Simulation summary

Q: What does r2SCAN meta-GGA give for LiNiO6I (P312)?
A: The reciprocal of the direction-averaged inverse hole effective mass is 2.701 mₑ.

Q: What does DFT-LDA give for ZrP2O6H2 (P-3m1) (-0.8% biaxial strain in the (0001) plane) (remark: doubtful)?
A: The reciprocal of the direction-averaged inverse hole effective mass is 1.833 mₑ.

Task: estimate the r2SCAN meta-GGA result for BaCu3InS4 (Ama2).
Answer: reciprocal of the direction-averaged inverse hole effective mass 0.952 mₑ and 50th-percentile optical transition energy 5.242 eV

Task: estimate the r2SCAN+D3(BJ) result for AgC4N3 (Ima2) (at 6 GPa) (remark: doubtful).
Answer: reciprocal of the direction-averaged inverse hole effective mass 1.726 mₑ

Task: estimate the GLLB-SC result for a nanosheet of MgCl2 (-0.5% biaxial strain in its plane).
Answer: reciprocal of the direction-averaged inverse hole effective mass 1.087 mₑ

Q: What does r2SCAN meta-GGA give for ScAuSnS3 (Cmcm)?
A: The reciprocal of the direction-averaged inverse hole effective mass is 0.359 mₑ.

Measurements on Ni2SiO4 (Pnma) at ambient pressure find an ordered moment of 2.03 μB (for Ni, 2 K, neutron powder diffraction).
Task: estimate the HSE06 hybrid DFT result for Ni2SiO4 (Fd-3m) (at 10 GPa).
Answer: reciprocal of the direction-averaged inverse hole effective mass 1.142 mₑ and maximum site-projected spin moment 1.702 μ_B

Q: What does r2SCAN meta-GGA give for Al2NbVO8 (Pmma) (+1.2% biaxial strain in the (001) plane)?
A: The reciprocal of the direction-averaged inverse hole effective mass is 1.550 mₑ.

Q: What does optPBE-vdW give for BaHfTa2O8 (P-3m1)?
A: The reciprocal of the direction-averaged inverse hole effective mass is 2.985 mₑ.

Q: What does AM05 give for BaHfAs2O8 (P-3m1)?
A: The reciprocal of the direction-averaged inverse hole effective mass is 1.868 mₑ.

Task: estimate the AM05 result for CsZn2I5 (C2) (remark: doubtful).
Answer: reciprocal of the direction-averaged inverse hole effective mass 1.014 mₑ

Task: estimate the GGA-PBEsol result for CuAlTe2 (I-42d) (-1.5% uniaxial strain along [001]).
Answer: reciprocal of the direction-averaged inverse hole effective mass 0.237 mₑ, strain energy 0.844 meV/atom and uniaxial stress (+ tensile, − compressive) -0.645 GPa

Task: estimate the r2SCAN meta-GGA result for Cd3Pb2Se5 (Imm2).
Answer: reciprocal of the direction-averaged inverse hole effective mass 0.871 mₑ

Task: estimate the r2SCAN+D3(BJ) result for C10H8N2S2 (P21/c) (at 3 GPa) (remark: doubtful).
Answer: reciprocal of the direction-averaged inverse hole effective mass 1.282 mₑ

Task: estimate the DFT-LDA result for BeCu2GeS4 (I-4).
Answer: reciprocal of the direction-averaged inverse hole effective mass 0.478 mₑ

Task: estimate the LAK result for Cs2HfBr5I (I4mm) (+2% biaxial strain in the (110) plane, other dimensions held).
Answer: reciprocal of the direction-averaged inverse hole effective mass 1.163 mₑ

Task: estimate the r2SCAN+D3(BJ) result for CO2 (Pbcn) (at 1.5 GPa) (remark: doubtful).
Answer: reciprocal of the direction-averaged inverse hole effective mass 2.523 mₑ

Task: estimate the TASK result for rutile SnO2 (-2.25% biaxial strain in the (100) plane).
Answer: reciprocal of the direction-averaged inverse hole effective mass 1.504 mₑ

Experimentally, ZrS3 (P21/m) has a hole mass of 0.49 m_e (along a, nano-ARPES).
Task: estimate the GFN1-xTB (tight binding) result for ZrS3 (Cmcm) (remark: doubtful: it relaxed to a cell whose proportions differ from the given one's by over 8%).
Answer: reciprocal of the direction-averaged inverse hole effective mass 1.706 mₑ

Task: estimate the GGA-PBEsol result for Cs2BaCd2S4 (C2/m) (remark: doubtful).
Answer: reciprocal of the direction-averaged inverse hole effective mass 1.508 mₑ

Task: estimate the MS2 result for Li2MnSiSe4 (I-42m) (+2.25% biaxial strain in the (001) plane) (remark: doubtful).
Answer: reciprocal of the direction-averaged inverse hole effective mass 1.475 mₑ

Task: estimate the v2-sregTM result for cubic NaNbO3 (at 4 GPa) (remark: doubtful).
Answer: reciprocal of the direction-averaged inverse hole effective mass 1.573 mₑ

Q: What does r2SCAN meta-GGA give for BaLuAgS3 (Cmcm) (+1% biaxial strain in the (001) plane)?
A: The reciprocal of the direction-averaged inverse hole effective mass is 0.611 mₑ, the strain energy is 1.564 meV/atom and the avg. in-plane stress (+ = tension) is 1.179 GPa.

Q: What does r2SCAN meta-GGA give for HfSiC2 (P3m1)?
A: The reciprocal of the direction-averaged inverse hole effective mass is 0.750 mₑ.